First-principles data

Heusler Mn2VGa (space group Fm-3m) by AM05 → ΔEf -0.3 eV/atom
bixbyite In2O3 (space group Ia-3) by SCAN → ΔEf -1.8 eV/atom; vs experiment: formation enthalpy -930.9 kJ/mol, or -1.93 eV/atom (298 K)
B8 Cd12 Ge17 O58 (space group P-4) by DFT-HSE06 → ΔEf -1.8 eV/atom
lithium oxide (Li2O) (space group Fm-3m) by MACE-MPA-0 (a learned potential that was trained on PBE), at its own relaxed structure and not DFT's → ΔEf -1.8 eV/atom; vs experiment: formation enthalpy -597.9 kJ/mol (cubic, 298.15 K)
Cu2ZnSnSe4 (space group I-42m) by r2SCAN+D3 → ΔEf -0.5 eV/atom; vs experiment: Cu2ZnSnSe4 (I-4): formation enthalpy -392 kJ/mol (calorimetry of direct synthesis from the elements)
rhodium silicide (RhSi) (space group P2_1/c) by RPBE → ΔEf -0.8 eV/atom; vs experiment: RhSi (P213): formation enthalpy -122.17 kJ/mol, or -0.63312 eV/atom
monoclinic strontium aluminate by r2SCAN+D4 → ΔEf -3.4 eV/atom; vs experiment: formation enthalpy -3.442 eV/atom (298 K, Barin's thermochemical tables)
rock-salt sodium chloride by r2SCANh → ΔEf -2.1 eV/atom; vs experiment: formation enthalpy -411.15 kJ/mol, or -2.1306 eV/atom (298.15 K)
magnesium plumbide (Mg2Pb) (space group Fm-3m) by PET-MAD (a learned potential that was trained on r2SCAN), at its own relaxed structure and not DFT's → ΔEf -0.2 eV/atom; vs experiment: formation enthalpy -0.1821 eV/atom (antifluorite, 300 K)
Ru-In compound RuIn3 (space group P4_2/mnm) by AM05 → ΔEf -0.1 eV/atom
Cl1 Nb1 O8 Pb2 Se2 (space group P2_1) by vdW-DF-cx → ΔEf -1.5 eV/atom
lithium perchlorate (LiClO4) (space group Pnma) by rVV10 → ΔEf -0.6 eV/atom; vs experiment: formation enthalpy -380.3 kJ/mol (powder, 298.15 K, solution calorimetry)
B1 rubidium fluoride by BLYP → ΔEf -2.8 eV/atom; vs experiment: formation enthalpy -557.7 kJ/mol (298 K)
σ-Ta2Al by HSE06+D3 → ΔEf -0.3 eV/atom; vs experiment: formation enthalpy -34.2 kJ/mol (298 K, Knudsen effusion mass spectrometry)
Cs2MgGe3Se8 (space group P212121) by r2SCAN0 → ΔEf -0.9 eV/atom
O6 Rb1 Te2 Y1 (space group Pnma) by vdW-DF2 → ΔEf -2.1 eV/atom
Pb3BiV3O12 (lead bismuth vanadium oxide) (space group Cc) by rev-vdW-DF2 → ΔEf -2.1 eV/atom
titanium tetrachloride (TiCl4) (space group P2_1/c) by PET-OMATPES (a learned potential that was trained on r2SCAN), at its own relaxed structure and not DFT's → ΔEf -1.8 eV/atom
Ba2BiInSe5 (barium bismuth indium selenide) (space group Cmc2_1) by rVV10 → ΔEf -1.2 eV/atom
C49 zirconium disilicide by DFT-r2SCAN → ΔEf -0.7 eV/atom; vs experiment: formation enthalpy -159.5 kJ/mol (orthorhombic)
rock-salt lithium chloride (space group Fm-3m) by HSE06+D3 → ΔEf -2.1 eV/atom; vs experiment: formation enthalpy -408.3 kJ/mol (at 298 K)
Th3P4-type La3Te4 by HSE06+D3 → ΔEf -1.9 eV/atom
tetragonal palladium sulfide by LAK → ΔEf -0.5 eV/atom; vs experiment: formation enthalpy -77 kJ/mol (tetragonal)
sulvanite Cu3VS4 (space group P-43m) by MS2 → ΔEf -0.6 eV/atom
thallium bismuth sulfide (TlBiS2) (space group R-3m) by rev-vdW-DF2 → ΔEf -0.5 eV/atom
bismuth oxyiodate (BiO(IO3)) (space group Pca2_1) by r2SCAN, corrected for spin-orbit coupling → ΔEf -0.7 eV/atom